Simulation summary

| Compound | Space group | Case | Theory | Result | experiment |
|---|---|---|---|---|---|
| Cu2MoBr6 | R-3, no. 148 | (0001)-plane biaxial strain: +1.2% | rVV10 | lowest optical phonon at the zone centre (negative if imaginary) 44.01 cm⁻¹ | - |
| ZnIn2SiN4 | I-42m, no. 121 | - | PBEsol | formation energy -0.39 eV/atom | - |
| LiNbO3-type ZnGeO3 | - | - | HSE12s | theoretical smallest direct gap 4.170 eV | - |
| 6R-PbI2 | - | - | HSE06 | theoretical smallest direct gap 2.965 eV | PbI2 (hexagonal, P-3m1): band gap = 2.32 eV (298 K) |
| Sc2C | Pnnm, no. 58 | - | MS-B86bl | theoretical band gap 0.00 eV | - |
| Na2TiO3 | C2/c, no. 15 | - | r²SCAN+D3(BJ) | static dielectric constant 9.1 | - |
| Ti3N4 | C2/m, no. 12 | - | PET-OMAD-S (machine-learned potential) | bulk modulus 212 GPa | Ti3N4 (I-43d): bulk modulus = 290 GPa (X-ray P-V equation of state in a diamond anvil cell) |
| MgB2O4 | Cccm, no. 66 | - | PBEsol | bulk modulus 134 GPa | - |